Computed values

formula; space group; case; method; remark; result; experimental value
monoclinic LiV7O16; P21/m; -; r²SCAN; the magnetic order is undecided; "largest site-resolved magnetic moment 0.72 Bohr magnetons; saturation magnetisation μ_0M_s 0.17 T; magnitude of the spin polarisation of the Fermi-level density of states 100 %; lowest energy among non-FM spin configurations, referenced to FM 3 meV per magnetic atom"; -
rhombohedral BaMo6O12; R-3; -; r²SCAN; -; cell volume per atom 12.5 Å^3/atom; -
trigonal ScTi6C3O6; P-31m; -; r²SCAN; -; magnetization M 0.00 Bohr magnetons per atom; -
trigonal V4Au2C3(0001) surface; P-3m1; -; r²SCAN; on (0001), O next to Au, H to Au and V; EFS(H2O dissociation, adjacent fragments, r²SCAN) 1.55 eV; -
LaCdSb2; P4/nmm; -; r2SCAN+rVV10; -; magnetization M 0.00 Bohr magnetons per atom; -
tetragonal Sr2ZrTiN4(101) surface; P4/nmm; -; r²SCAN; -; E_surf 1.25 J/m2; -
monoclinic MoO3; Cc; -; r²SCAN; -; cell volume per atom 17.1 Å^3/atom; MoO3 (Pnma): volume 12.68 Å³/atom (diffraction)
monoclinic TlY2BiO7; P21/c; -; r²SCAN; -; cell volume per atom 14.0 Å^3/atom; -
orthorhombic ZnInAsTe; Pmn21; -; an optimally tuned hybrid with spin-orbit coupling; -; calculated energy gap 1.26 eV; -
trigonal Sc3Sb2N2; P-3m1; -; r²SCAN; -; magnetization M 0.00 Bohr magnetons per atom; -
AgZnTe2; I-42d; (211) surface; r²SCAN; -; E_surf 0.24 J/m2; -
Cs2Al4SiP6; P-4m2; -; r²SCAN; -; magnetization M 0.00 Bohr magnetons per atom; -
rhombohedral Sr16Cr7SnW8O48; R3; -; r2SCAN+U; -; magnetization M 0.17 Bohr magnetons per atom; -
orthorhombic V3Be2Si; Cmcm; -; r²SCAN; -; formation energy per atom -0.30 eV atom⁻¹; -
trigonal MgZn2N2(0001) surface; P-3m1; -; r²SCAN; -; E_surf 0.72 J/m2; -
trigonal Nb2RePtB5; P-3m1; -; r²SCAN; -; compression modulus 288 GPa; -
Ta3C2; P63mc; -; r²SCAN; -; formation energy per atom -0.66 eV atom⁻¹; -
Tl8Al4Si2Te3Se11; P1; -; r2SCAN+rVV10; -; cell volume per atom 28.0 Å^3/atom; -
rhombohedral AlGeS3; R-3; -; r2SCAN+rVV10; -; formation energy per atom -0.77 eV atom⁻¹; -
Nb12TlInSi4C6; P-6; -; r²SCAN; -; compression modulus 191 GPa; -
rhombohedral Sr2IrO5; R3; -; r²SCAN; the magnetic order is undecided; "largest site-resolved magnetic moment 1.10 Bohr magnetons; saturation magnetisation μ_0M_s 0.00 T"; -
tetragonal Ba4ZnInNb2O12; P4/mmm; -; r²SCAN; -; "largest site-resolved magnetic moment 0.13 Bohr magnetons; saturation magnetisation μ_0M_s 0.04 T; magnitude of the spin polarisation of the Fermi-level density of states 82 %; lowest energy among non-FM spin configurations, referenced to FM 24 meV per magnetic atom"; -
tetragonal Hf2TiOs2Pd2(001) surface; I4/mmm; -; GGA-PBEsol; -; E_surf 1.83 J/m2; -
trigonal TmCu3I3Cl3; P-31m; H_i center; r2SCAN+rVV10, against HSE06's band edges; 4f levels left out; "donor level below the CBM 2.48 eV; EA − EV 0.61 eV; deepest defect level measured from the nearest band edge 0.61 eV"; -
Y10Pt5Bi; Aea2; -; r²SCAN; -; "crystallographic density Dx 8.38 g/cc; formation energy with respect to competing phases 41 meV atom⁻¹; E_coh 5.51 eV atom⁻¹; electronic density of states at the Fermi level N(EF) 0.90 per eV per atom"; -
hexagonal Ni6As7; P-6m2; -; r²SCAN; -; "shear elastic modulus 48 GPa; Young's modulus of elasticity 128 GPa"; -
orthorhombic Cs2LiAlAs2; Pmmn; -; r2SCAN+rVV10; -; compression modulus 27 GPa; -
hexagonal Y2Mg2Si2Te(0001) surface; P63/mmc; -; r²SCAN; -; r2SCAN molecular adsorption energy of NH3 -0.90 eV; -
orthorhombic InAsO4; Cmcm; -; r2SCAN+rVV10; -; "crystallographic density Dx 5.46 g/cc; formation energy with respect to competing phases 27 meV atom⁻¹; E_coh 4.49 eV atom⁻¹"; -
trigonal SrNiCu; P-3m1; -; r2SCAN+rVV10; -; "crystallographic density Dx 5.10 g/cc; formation energy with respect to competing phases 163 meV atom⁻¹; E_coh 3.53 eV atom⁻¹; electronic density of states at the Fermi level N(EF) 0.75 per eV per atom"; -
hexagonal KGa2W6N9; P-6; -; r²SCAN; -; "formation energy with respect to competing phases 104 meV atom⁻¹; electronic density of states at the Fermi level N(EF) 0.17 per eV per atom"; -
columbite-type MgV2O6(010) surface; -; slab: large; the study of adsorption in HSE06+D4 (starting from r2SCAN's structures); -; adsorption energy E_ads of OH calculated using HSE06 with the D4 dispersion correction 1.87 eV; -